First-principles data

## ScAl2N3 in P3m1, No. 156
r2SCAN meta-GGA results
εs: 10.1

## wurtzite MgTe, biaxial ε∥ = -1.5%, (10-10) plane
GGA-PBE results
εs: 7.9
experiment: unstrained MgTe (β, wurtzite, P63mc): static permittivity = 6.1

## ZrHfO4 in P-4m2, No. 115, biaxial ε∥ = -1.5%, (100) plane
r2SCAN meta-GGA results
εs: 96.9
experiment: Hf0.5Zr0.5O2 (ferroelectric orthorhombic, Pca21): static permittivity = 40 (film, 10 nm, C-V measurement)

## Ca2H2ClBr in P4mm, No. 99, biaxial ε∥ = -1%, (001) plane
PBE+D3(BJ) results
εs: 8.8

## CdMgTe2 in I-42d, No. 122, [001] axis strained uniaxially by +2%
GGA-PBEsol results
εs: 9.6

## PdLi2O2 in Immm, No. 71, biaxial ε∥ = +2%, (100) plane
GGA-PBE results
εs: 12.2

## InSc3N4 in C2/m, No. 12, biaxial ε∥ = +1.5%, (001) plane
GGA-PBE results
εs: 57.6

## Ge3C5 in P-43m, No. 215
GGA-PBEsol results
εs: 10.9

## AlBN2 in P-4m2, -2% biaxial strain in the (100) plane
GGA-PBE results
εs: 10.2

## SnZrBa2O6 in P4/mmm, No. 123, +3% strain along [001], no Poisson relaxation
GGA-PBEsol results
εs: 44.4

## Zn3S2Se in Imm2, No. 44, biaxial ε∥ = -2%, (010) plane
GGA-PBEsol results
εs: 9.2

## Al5GaSb6 in Pmm2, No. 25
r2SCAN meta-GGA results
εs: 12.2